First-principles data

NaSr2SiCl (P4mm) / r²SCAN / average volume per atom: 43 Å3/atom
MnHfSi (Cmcm) / MACE-MPA-0 (machine-learned potential) / average volume per atom: 15 Å3/atom
10H-ZnS, -3% uniaxial deformation along [11-20] / Stillinger-Weber (force field) / average volume per atom: 20 Å3/atom [expt.: unstrained ZnS (10-layer polytype, P63mc): volume 19.76 Å³/atom (diffraction)]
rutile (TiO2), under biaxial strain of -1.2% in the (100) plane / Buckingham (force field) / strain-induced change in total energy: 2.872 meV per atom / mean in-plane stress σ∥ (positive = tensile): -3.820 GPa